Computed values

PBEsol run on K2AgSb (Cmcm, orthorhombic), -2.25% uniaxial strain along [100] (remark: doubtful) finished: static dielectric constant = 12
r2SCAN run on BaWS4 (I4_1/amd, tetragonal) finished: static dielectric constant = 9
r2SCAN+D3(BJ) run on famatinite-type In0.25Ga0.75N finished: static dielectric constant = 11
PBEsol run on Rb4AuCl3 (Pm-3m, cubic) finished: static dielectric constant = 6
PBEsol run on YSc2InN4 (Pmm2, orthorhombic) (remark: doubtful) finished: static dielectric constant = 61
r2SCAN run on NaZrO3 (C2/m, monoclinic) finished: static dielectric constant = 15
r2SCAN run on CsKNa2Te2 (P4mm, tetragonal) finished: static dielectric constant = 9
LDA run on pyrite-type SiN2, +2% uniaxial strain along [111] finished: static dielectric constant = 11
PBEsol run on K3Ag3AsP (R3m) (remark: doubtful) finished: static dielectric constant = 14
r2SCAN+D3(BJ)-ATM run on RbPtO6Br (P312), on the lattice of RbPtO6I finished: static dielectric constant = 9
r2SCAN run on ordered In0.2Al0.8P (Cm, monoclinic) finished: static dielectric constant = 10
r2SCAN run on strontium hafnium oxide (Cmcm, orthorhombic), -1.5% biaxial strain in the (010) plane finished: static dielectric constant = 30; vs measured: unstrained SrHfO3 (orthorhombic perovskite, Pnma): static permittivity = 26.2 (300 K, parallel-plate capacitance)